As measured, SrO (Fm-3m) has a volume of 17.18 Å³/atom (diffraction).
Task: estimate the SevenNet-0 (machine-learned potential) result for zinc-blende SrO.
Answer: volume 22 Å3/atom

Q: What does BEEF-vdW give for Mg₃Sc₆Hf₂Ti (space group Cmmm)?
A: The volume is 23 Å3/atom.

Task: estimate the DFT (LDA) result for VWSe2Te2 (space group P-6m2) (remark: doubtful).
Answer: volume 21 Å3/atom

Q: What does DFT (r2SCAN) give for ordered In₀.₂₅Al₀.₇₅N (space group P3m1) (+2.4% equibiaxial strain in (0001))?
A: The volume is 12 Å3/atom.

Q: What does DFT (LDA) give for ZrSi2O6 (space group P-31m)?
A: The volume is 9 Å3/atom.

Task: estimate the vdW-DF-cx result for Ga₃AlBSb₅ (space group Imm2).
Answer: volume 27 Å3/atom

Task: estimate the hybrid DFT (HSE06) result for ordered Sn₀.₅Ge₀.₅S₂ (space group P2₁).
Answer: volume 28 Å3/atom

Q: What does r2SCAN+D3(BJ)-ATM give for Na₂HfCl₄Br₂ (space group I4/m)?
A: The volume is 28 Å3/atom.

Task: estimate the rVV10 result for ordered W₀.₅Mo₀.₅Se₂ (space group Cm) (under 2 GPa pressure).
Answer: volume 21 Å3/atom

Task: estimate the MACE-MPA-0 (machine-learned potential) result for Y₂LuCrO (space group P4/mmm) (under 15 GPa pressure).
Answer: volume 19 Å3/atom

Q: What does HSE12s give for CaPdAu (space group Imma)?
A: The volume is 20 Å3/atom.

Task: estimate the MS1 result for NaHg₂GaS₄ (space group I4̄2m).
Answer: volume 25 Å3/atom

Q: What does r2SCAN+D4 give for K2InCl5 (space group C2)?
A: The volume is 34 Å3/atom.

Q: What does MS-PBEl give for Rb₂SO₂F₄ (space group I4/mmm)?
A: The volume is 18 Å3/atom.

As measured, AuSn2 (Pbca) has a volume of 23.72 Å³/atom (diffraction).
Task: estimate the hybrid DFT (HSE06) result for AuSn₂ (space group C2/c).
Answer: volume 24 Å3/atom

Q: What does N12 give for Hf₂Ru (space group P4/mmm)?
A: The volume is 18 Å3/atom.